Calculated properties

[PBEsol] Ga2CrTeO8 in Cmmm, no. 65, +1.2% equibiaxial strain in (001) (remark: doubtful: two programs disagree under PBEsol): strain energy per atom = -5.798 meV atom⁻¹
[r²SCAN+SOC] PtAg3 in I4/mmm, no. 139: density of states within about 0.2 eV of the Fermi energy = 0.291 states/eV per atom, average band velocity magnitude at EF = 8.919 10⁵ m/s
[r²SCANh] CdLi2SiTe4 in I-42m, no. 121: computed lowest direct band-gap energy E_dir = 2.135 eV
[EAM (force field)] W2NiPt in P4/mmm, no. 123: E − E(Pmmm ordering) = -0.905 meV atom⁻¹
[B1WC] wurtz-stannite Cu2FeSiS4, uudd state: largest single-site spin moment (m_max) = 3.331 μ_B [experiment: Cu2FeSiS4 (Pmn21): ordered moment 2.9 μB (for Fe, give or take 0.1, at 2 K, by neutron diffraction, on a powder)]
[rev-vdW-DF2] alpha-selenium(IV) oxide: incompressibility = 28 GPa
[r2SCAN] Sr3CuPtO6 in C2/c, no. 15: largest single-site spin moment (m_max) = 0.597 μ_B
[LAK] Hf2PtS2Se4 in Cm, no. 8, uniaxially strained by +2% along [001] (remark: doubtful): reciprocal of the direction-averaged inverse hole effective mass = 0.453 m0
[r2SCAN] LaScOSe2 in P4/nmm: strong optical absorption onset E_onset at 10 μm⁻¹ = 2.426 eV, R(589 nm) = 28.02 %, RI at 589 nm = 3.239, RI at 193 nm = 2.082, optical constant k at λ = 193 nm = 1.533
[WC] ZrTaHf6 in Amm2, no. 38: density of states within about 0.2 eV of the Fermi energy = 0.997 states/eV per atom
[PBEsol] trinickel phosphide (Ni3P) in P6_322, no. 182: E_f = -0.18 eV/atom [experiment: Ni3P (Fe3P type, I-4): formation enthalpy -202.5 kJ/mol (from red phosphorus)]
[rVV10] C6HBr2N3O6 in C2, no. 5, at 1.5 GPa (remark: doubtful): electron effective mass = 3.54 m0